DFT results

Crystal & Symmetry & System & Theory & Remark & Result & experiment \\
\hline
BiInSb$_{2}$S$_{6}$ & Cm & external pressure of 2 GPa & PET-OMat-S+D3(BJ) (machine-learned potential) & without LO-TO splitting & highest-frequency Γ mode without LO–TO splitting 299 cm-1 & - \\
AuGeAs$_{2}$ & C2/m & - & PBEsol & - & mean atomic volume 19.5 Å^3/atom & - \\
AlB2-type CaSi$_{2}$ & P6/mmm & external pressure of 2.5 GPa & MACE-MPA-0 (machine-learned potential) & without LO-TO splitting & highest-frequency Γ mode without LO–TO splitting 395 cm-1 & CaSi2 (layered Zintl phase, R-3m) at ambient pressure: highest zone-centre phonon 415 cm⁻¹ (powder, Raman spectroscopy) \\
Mg$_{4}$NiCu & I422 & - & PBEsol & - & formation enthalpy -0.12 eV/atom & - \\
Sn$_{4}$Ge$_{7}$Pb & P3m1 & - & vdW-DF-cx & - & density of electronic states g(E) within roughly 0.4 eV on either side of the Fermi level 0.156 states/eV per atom & - \\
HfMo$_{2}$O$_{8}$ & P-3m1 & -1.2% biaxial strain parallel to (0001) & vdW-DF & doubtful: it relaxed to a cell whose proportions differ from the given one's by over 8% & mean atomic volume 16.4 Å^3/atom & - \\
Ba$_{2}$AgSb & R3m & - & WC & - & theoretical minimum direct band gap 0.684 eV & - \\
Ti$_{3}$Ru$_{2}$Zn & P4/mmm & - & PBEsol & - & Voigt–Reuss–Hill shear modulus 92.46 GPa; isotropic Young's modulus in the Voigt–Reuss–Hill (VRH) scheme 238.0 GPa; elastic stiffness c11 343.2 GPa; elastic stiffness c12 114.6 GPa; elastic stiffness c13 133.3 GPa; elastic stiffness c33 245.0 GPa & - \\